Simulation summary

## LiNbNCl (P-6m2), +1.6% biaxial strain in the (0001) plane
PBE+D3(BJ) results
a-axis length: 3.107 angstrom
unit-cell parameter c: 12.48 angstrom
calculated density: 4.752 g/cm³
mean distance to the closest neighbouring atom: 2.251 angstrom
minimum first-shell distance around Cl: 2.573 angstrom
maximum distance from Cl to its first-shell neighbors: 2.573 angstrom

## cubic BGaK$_{2}$O$_{4}$ (F$\bar{4}$3m)
r2SCAN results
a-axis length: 7.547 angstrom
calculated density: 3.441 g/cm³
mean distance to the closest neighbouring atom: 1.927 angstrom

## rhombohedral Ag$_{17}$La$_{2}$ (R$\bar{3}$m), at the lattice parameters of La$_{2}$Zn$_{17}$
r2SCAN results
mean distance to the closest neighbouring atom: 2.659 angstrom
mean first-shell distance at the Ag site: 2.768 angstrom

## hexagonal ZnS (zinc sulfide) (P6$_{3}$/mmc)
r2SCAN+D3(BJ) results
cell volume per atom: 16 A^3/atom
experiment: ZnS (P63mc): volume 19.81 Å³/atom (diffraction)

## orthorhombic ordered Hf$_{0.25}$Zr$_{0.25}$Ti$_{0.5}$GeSi (C222), uniaxially strained by +1.5% along [010]
LAK results
near-Fermi-level density of states (DOS, window half-width ≈ 0.4 eV): 0.329 states/eV per atom

## orthorhombic Cu$_{2}$NiSn (Pmmn), at the lattice parameters of AgCu$_{2}$Sn
LDA results
near-Fermi-level density of states (DOS, window half-width ≈ 0.2 eV): 0.521 states/eV per atom

## rhombohedral ordered ZnSn$_{0.5}$Ge$_{0.5}$O$_{3}$ (R3)
LDA results
theoretical energy gap: 2.0 eV

## Cu3Au-type HfIr$_{3}$
optB88-vdW results
bulk modulus B: 281 GPa
experiment: bulk modulus 279 GPa (powder, high-pressure X-ray diffraction)

## trigonal ordered SnS$_{1.75}$Se$_{0.25}$ (P3m1)
PBEsol+D3(BJ) results
theoretical smallest direct gap: 1.038 eV

## monoclinic RhSi (rhodium silicide) (P2$_{1}$/c)
optB86b-vdW results
remark: doubtful: the average over energy may be far from the value at the Fermi level itself, and can even change the other way
near-Fermi-level density of states (DOS, window half-width ≈ 0.2 eV): 0.098 states/eV per atom

## CHf$_{2}$S MAX phase
PET-OMAD-S (machine-learned potential) results
cell volume per atom: 14 A^3/atom

## trigonal BiIn$_{2}$O$_{6}$Y (P$\bar{3}$m1), biaxially strained by +4.5% in the (0001) plane
PBE results
theoretical energy gap: 1.7 eV

## ordered W$_{0.5}$Mo$_{0.5}$S$_{2}$, two-dimensional (2D) nanosheet, biaxially strained in plane by +0.5%
MACE-MPA-0+D3(BJ) (machine-learned potential) results
lowest ω$_{opt}$(Γ) (< 0 if imaginary): 129.5 cm⁻¹

## orthorhombic SnSe (tin selenide) (Cmcm)
vdW-DF-C09 results
conduction-band effective mass: 0.18 m_e

## orthorhombic perovskite LaNO$_{2}$Ti (Imma)
PBEsol results
a-axis length: 5.486 angstrom
cell parameter along the b axis: 7.908 angstrom
unit-cell parameter c: 5.555 angstrom
calculated density: 6.416 g/cm³
mean distance to the closest neighbouring atom: 2.069 angstrom
d$_{min}$(Ti–any atom): 1.972 angstrom

## monoclinic ordered Sb$_{2}$Se$_{0.5}$Te$_{2.5}$ (C2/m)
HSE06@PBE results
remark: doubtful: the step to a band edge, which was taken from another method's bands, may not hold here
theoretical energy gap: 0.0 eV

## rhombohedral Sb (R-3m), +3.6% biaxial strain in the (0001) plane
PBE results
a-axis length: 4.535 angstrom
unit-cell parameter c: 11.07 angstrom
calculated density: 6.151 g/cm³
mean distance to the closest neighbouring atom: 3.002 angstrom
minimum first-shell distance around Sb: 3.002 angstrom
maximum distance from Sb to its first-shell neighbors: 3.002 angstrom
experiment: unstrained Sb (grey, rhombohedral, R-3m): a = 4.308 Å; unstrained Sb (trigonal, R-3m): density 6.62 g/cm³ (293 K)

## Hf3NbO8 (P-4m2)
PBE results
a-axis length: 3.596 angstrom
unit-cell parameter c: 10.43 angstrom
calculated density: 9.311 g/cm³
mean distance to the closest neighbouring atom: 2.062 angstrom
minimum first-shell distance around Hf: 2.067 angstrom
maximum distance from Hf to its first-shell neighbors: 2.068 angstrom

## L12 LaSn3 (Pm-3m)
PBE results
shear modulus (VRH average): 27.44 GPa
aggregate Young's modulus Y (VRH): 70.61 GPa
second-order elastic constant C$_{11}$: 80.59 GPa
second-order elastic constant C$_{12}$: 42.43 GPa
second-order elastic constant C$_{44}$: 35.01 GPa
ħω_p (directional average): 6.807 eV
experiment: Young's modulus 64 GPa (nanoindentation), C11 70.5 GPa (295 K, inelastic neutron scattering), C12 42 GPa (295 K, inelastic neutron scattering), C44 33.5 GPa (295 K, inelastic neutron scattering)

## tetragonal O$_{9}$TeW$_{2}$ (P4/mmm), biaxially strained by +2% in the (001) plane
PET-OMAD-S (machine-learned potential) results
strain energy E$_{s}$: 18.51 meV/atom
mean in-plane stress (negative in compression): 9.925 GPa

## tetragonal Al$_{5}$Ti$_{3}$ (P4/mmm)
PBE results
theoretical energy gap: 0.0 eV

## InAl2GaO6 (R3), +3% biaxial strain in the (0001) plane, other dimensions held
PBE results
lowest ω$_{opt}$(Γ) (< 0 if imaginary): 141.7 cm⁻¹
direction-averaged optical dielectric constant: 4.222
n$_{∞}$ (orientational average): 2.055
signed birefringence (n$_{ε}$ − n$_{ω}$): -0.062

## monoclinic hafnium oxide, biaxially strained by +0.75% in the (001) plane
PBE results
conduction-band effective mass: 1.29 m_e

## orthorhombic Ag$_{3}$PS$_{4}$ (silver thiophosphate) (Pmn2$_{1}$), biaxially strained by +1.2% in the (001) plane
r2SCAN results
maximum distance from P to its first-shell neighbors: 2.070 angstrom
strain perpendicular to the (001) plane: -1.453 %